formula  symmetry  case  method  remark  result  experimental value
AuBaO2  C2/m  in the CaAuO2 lattice  LDA  -  calculated smallest valence-to-conduction band gap at the same k-point 1.584 eV  -
tetragonal strontium molybdate  -  under biaxial strain of +1.5% in the (100) plane  r2SCAN  without LO-TO splitting  ω_max(Γ) 900 cm^-1  unstrained SrMoO4 (I41/a): highest zone-centre phonon 888 cm⁻¹ (spontaneous Raman)